WC predicts that zirconium germanate in #65 (+1.5% biaxial strain in the (001) plane) has a cell volume per atom of 11 Å³/atom. In experiments on unstrained ZrGeO4 (I41/a), the volume is 10.41 Å³/atom (diffraction).

PBEsol gives LaCuS2 in #51 a formation energy from the elements of -1.3 eV/atom.

PET-OMAD-S (machine-learned potential) gives InAl3P3Sb in #25 (-1.5% biaxial strain in the (001) plane) (remark: without LO-TO splitting) a maximum zone-center phonon frequency (no LO-TO splitting) of 424 cm-1.

vdW-DF-cx gives Al2SeSCl2 in P-1 (remark: doubtful: it includes the strain energy of another functional's geometry) a formation energy from the elements of -1.3 eV/atom.

r²SCAN gives YIn2GaN4 in #111 (on the lattice of YScIn2N4) (remark: doubtful) a static k value of 13.

r²SCAN predicts that KLi2BN2 in #139 has a cell volume per atom of 12 Å³/atom.

HSE06 gives Na2In2S3Se in #5 (on the lattice of Ag2In2S3Se) a mean nearest-neighbour distance of 2.498 Å and an average Na-site bond length (4 nearest neighbors) of 2.655 Å.

PET-OMAD-S (machine-learned potential) gives Ta4Au in #87 (+1% biaxial strain in the (110) plane) (remark: without LO-TO splitting) a maximum zone-center phonon frequency (no LO-TO splitting) of 165 cm-1.